vdW-DF-cx gives ICl (space group P2$_1$/c, #14) a theoretical direct band gap of 1.72 eV. optB88-vdW predicts that Tb$_4$GaSbS$_9$ (space group Aea2, #41) has a heat of formation of -1.7 eV atom⁻¹. PBEsol predicts that the ruthenium germanide Ru$_2$Ge$_3$ (space group P$\bar{4}$c2, #116) has a lattice parameter a of 5.711 Å and a unit cell dimension c of 9.228 Å. Experimentally, Ru2Ge3 (P-4c2) has a = 5.67, c = 9.184 Å (diffraction). vdW-DF-cx predicts that hcp Tc (space group P6$_3$/mmc, #194) has a longitudinal acoustic velocity (v$_L$) of 6.72 km/s, a transverse acoustic velocity of 3.59 km/s and a T$_D$ of 493 K. When it is measured, the longitudinal speed of sound is 6220 m/s, or 6.22 km/s (hcp, polycrystal, 298 K), the transverse speed of sound is 3270 m/s, or 3.27 km/s (hcp, polycrystal, 298 K) and the Debye temperature is 411 K (A3). r2SCAN+rVV10, corrected for spin-orbit coupling predicts that HgIn2Se4 (space group I-4) has a heat of formation of -0.6 eV atom⁻¹. revPBE+D3 gives BaMnF4 (space group Cmc21) a theoretical direct band gap of 3.01 eV. HSE06+D3 gives sursassite (Mn$_2$Al$_3$Si$_3$O$_{11}$(OH)$_3$) (remark: D3 may have made this false) a cell volume per atom of 9 Å^3/atom. When it is measured, the volume is 9.33 Å³/atom (diffraction). r2SCAN+U gives rutile FeF2 (space group P42/mnm) a cell volume per atom of 12 Å^3/atom. As measured, FeF2 (P42/mnm) has a volume of 12.16 Å³/atom (diffraction). HSEsol gives rhombohedral KIO3 (space group R3m) an ε$_∞$ of 3.32. HSE06+D3 predicts that Cr3C2 (space group Pnma) has a cell volume per atom of 9 Å^3/atom. Experiment gives it a volume of 8.98 Å³/atom (diffraction). HSE06 predicts that BaSrTi2O6 (space group Fm-3m) (on the r2SCAN structure) has a theoretical band gap E$_g$ of 3.3 eV. In the lab, Ba0.5Sr0.5TiO3 (alloy, Pm-3m) shows an optical gap of 3.96 eV (film). BEEF-vdW predicts that L12 FeNi$_3$ (space group Pm$\bar{3}$m, #221) has a magnetization M of 1.2 μB/atom. Measurements on it find a saturation moment per atom of 1.22 μB (single crystal, 300 K, atomically ordered, volume magnetization). HSEsol predicts that ZrAu2 (space group I4/mmm) (remark: in its own antiferromagnetic order) has a magnetization M of 0.0 μB/atom. PET-OMATPES (a learned potential that was trained on r2SCAN), at its own relaxed structure and not DFT's predicts that AlB2-type CrB$_2$ has a heat of formation of -0.4 eV atom⁻¹. Measurements on CrB2 (P6/mmm) find a formation enthalpy of -31 kcal/mol (C32, hexagonal). r2SCAN+D3 gives orthorhombic WTe$_2$ a cell volume per atom of 26 Å^3/atom. vdW-DF2 predicts that the calcium vanadium oxide CaV$_2$O$_6$ (space group C2/m, #12) has a theoretical direct band gap of 2.62 eV. MS2 predicts that corundum-type Ti$_2$O$_3$ has a c$_{33}$ of 317 GPa, a c$_{44}$ of 108 GPa and a c$_{66}$ of 97.7 GPa. revPBE+D3 gives α-TeO$_2$ an ε$_∞$ of 5.91. When it is measured, the electronic permittivity is 5.38 (alpha, tetragonal paratellurite, single crystal, along c, 300 K, FT-IR reflectance). HSE06 predicts that PbSiO$_3$ (space group P2/c, #13) has a cell volume per atom of 15 Å^3/atom. Measurements on PbSiO3 (P2/c) find a volume of 14.93 Å³/atom (diffraction). optB88-vdW predicts that ZrPd (space group Cmcm) has a heat of formation of -0.7 eV atom⁻¹. Experimentally, ZrPd (Cm) has a formation enthalpy of -122.6 kJ/mol (high-temperature mixing calorimetry at 1400 K). rVV10 predicts that diamond cubic Sn (remark: the same as without the splitting, since it has no polar mode) has a highest zone-centre mode frequency (LO/TO splitting included) of 170 cm^-1. Measurements on Sn (Fd-3m) find a zone-centre LO phonon of 6 THz, or 200 cm⁻¹ (α, 90 K, inelastic neutron scattering). LDA predicts that chalcopyrite ZnSiP2 (space group I-42d) has a lattice parameter a of 5.306 Å and a unit cell dimension c of 10.379 Å. In experiments on ZnSiP2 (I-42d), a = 5.4, c = 10.441 Å (chalcopyrite, 298 K). HSEsol predicts that cubic Heusler Ni$_2$MnGa has a spin magnetic moment of Ni of 0.98 μB and a spin magnetic moment of Mn of 4.00 μB. Experimentally, it has an ordered moment of 0.24 μB (L2_1, for Ni, extrapolated to 0 K by fit, polarised neutron scattering) and an ordered moment of 3.05 μB (for Mn, 220 K, powder neutron diffraction). MS2 predicts that wurtzite GaN (space group P63mc) has a c$_{33}$ of 378 GPa, a c$_{44}$ of 90.8 GPa and a c$_{66}$ of 108 GPa. Measurements on it find a C33 of 387 GPa (wurtzite, 300 K), a C44 of 105 GPa (single crystal, 300 K) and a C66 of 122 GPa (wurtzite, Brillouin scattering). r2SCAN+D3 predicts that CaC2-type BaO$_2$ has a cell volume per atom of 16 Å^3/atom. When it is measured, the volume is 16.33 Å³/atom (diffraction). HSE06 gives thiospinel CuRh$_2$S$_4$ a lattice parameter a of 9.796 Å. Experiment gives CuRh2S4 (Fd-3m) a = 9.72 Å (spinel). r2SCAN+rVV10 predicts that Ni3Sn-type Mg$_3$Cd has a longitudinal acoustic velocity (v$_L$) of 4.75 km/s, a transverse acoustic velocity of 2.70 km/s and a T$_D$ of 322 K. As measured, it has a Debye temperature of 290 K (measured at about half the Debye temperature). revPBE+D3 gives LiClO$_4$ (space group Pnma, #62) a theoretical band gap E$_g$ of 6.0 eV. PBEsol predicts that chalcopyrite ZnSiAs$_2$ (space group I$\bar{4}$2d, #122) has a heat of formation of -0.2 eV atom⁻¹. Experimentally, it has a formation enthalpy of -92.9 kJ/mol. B3LYP gives Rb$_4$Ge(P$_2$S$_6$)$_2$ (space group C2/c, #15) (on the r2SCAN+rVV10 structure) a theoretical band gap E$_g$ of 3.5 eV. As measured, Rb4Ge(P2S6)2 (monoclinic) has a band gap of 3.0 eV. B3LYP gives Pb$_2$Nb$_2$O$_3$(SeO$_3$)$_4$ (space group C2/c, #15) a cell volume per atom of 17 Å^3/atom. Experiment gives it a volume of 15.45 Å³/atom (293 K, diffraction). PBE0 gives Heusler Ru$_2$HfSn (space group Fm$\bar{3}$m, #225) a cell volume per atom of 16 Å^3/atom.